Simulation summary

Cu2InBS4 (#82); AM05; calculated maximum gap around the Fermi energy 1.226 eV; calculated highest occupied to lowest unoccupied eigenvalue gap 1.226 eV
2H-CuAlO2 (#194), Pt atom occupying an Al lattice site, Pt doping level: 25%; TM; calculated maximum gap around the Fermi energy 0.636 eV; calculated highest occupied to lowest unoccupied eigenvalue gap 0.000 eV
CuHg2GaS4 (#82), Ag atom occupying a Hg lattice site (site 2 of 2), Ag doping level: 10%; DFT-r2SCAN; calculated maximum gap around the Fermi energy 0.358 eV; calculated highest occupied to lowest unoccupied eigenvalue gap 0.000 eV
Si2CN4 (#41), Ir atom occupying a Si lattice site, 1 of 8 replaced; DFT-HSE06; calculated maximum gap around the Fermi energy 1.684 eV; calculated highest occupied to lowest unoccupied eigenvalue gap 1.684 eV; total spin magnetic moment of the cell 1 Bohr magnetons; largest local spin magnetic moment μ_spin 0.426 Bohr magnetons
Li2In2SiS6 (#9), neutral In monovacancy (site 2 of 2), supercell of 44 atoms; DFT-PBEsol; calculated maximum gap around the Fermi energy 1.579 eV; calculated highest occupied to lowest unoccupied eigenvalue gap 0.278 eV [measured: undoped Li2In2SiS6 (Cc): band gap = 3.61 eV (powder)]
monoclinic LaPO4, neutral H at an interstitial site, supercell of 24 atoms; DFT (LDA) (remark: doubtful: the run may have ended in a false, metastable or unconverged electronic or spin state); calculated maximum gap around the Fermi energy 4.133 eV; calculated highest occupied to lowest unoccupied eigenvalue gap 0.000 eV [measured: undoped LaPO4 (P21/c): band gap = 8.7 eV]
NbVO5 (Pnma); DD-PBE0; calculated maximum gap around the Fermi energy 3.652 eV; calculated highest occupied to lowest unoccupied eigenvalue gap 3.652 eV
Rb2RhF6 (#164); DFT-HSE06 (remark: doubtful); calculated maximum gap around the Fermi energy 2.260 eV